Calculated properties

chromium dioxide (CrO2) (Pa-3)
functional: r2SCAN+SOC
net moment: 0.67 μB/atom
experiment: CrO2 (P42/mnm): saturation moment per atom 0.677 μB (extrapolated to 0 K)

FrRuCl6 (R-3)
functional: HSE12
remark: not the ground state
net moment: 0.38 μB/atom

PdNiCl6 (R-3)
functional: PBE0
remark: not the ground state
net moment: 0.25 μB/atom

YNiGe (P63/mmc), lattice parameters set to YNiSi values
functional: DFT-PBEsol
net moment: 0.00 μB/atom

MnSeF (P3m1), +1.5% shear deformation between [11-20] and [1-100]
functional: DFT-r2SCAN
net moment: 1.33 μB/atom

MnCo2AgN (P4/mmm)
functional: DFT-r2SCAN
net moment: 1.37 μB/atom

CaMnBr5Cl (P1)
functional: DFT-r2SCAN
net moment: 0.38 μB/atom

ScZrCoZn (P4mm)
functional: DFT-HSE06
net moment: 0.24 μB/atom

MnFeZn4 (P4/mmm), uniaxial ε_[100] = +1.6%, ε⊥ = 0
functional: BLYP
net moment: 0.87 μB/atom

MnAl2Te4 (I-42m), +3.38% shear deformation between [001] and [110]
functional: DFT-r2SCAN
net moment: 0.00 μB/atom

VFe2Ni (R-3m)
functional: PBEsol+SOC
net moment: 1.12 μB/atom

gamma-nickel(II) orthosilicate
functional: PBEsol+SOC
net moment: 0.57 μB/atom

NiWO4 (P2/c), -2% biaxial strain in the (001) plane
functional: r2SCAN+rVV10
remark: not the ground state
net moment: 0.33 μB/atom

tetragonal Heusler Rh2CoSb
functional: TASK
net moment: 0.56 μB/atom
experiment: saturation moment per atom 0.65 μB (tetragonal D0_22 Heusler, single crystal, 2 K, magnetometry)

CoNi5 (P-6m2)
functional: DFT-HSE06
net moment: 1.04 μB/atom

FeAgNi (I4mm), lattice parameters set to FeRhNi values
functional: BLYP
net moment: 1.05 μB/atom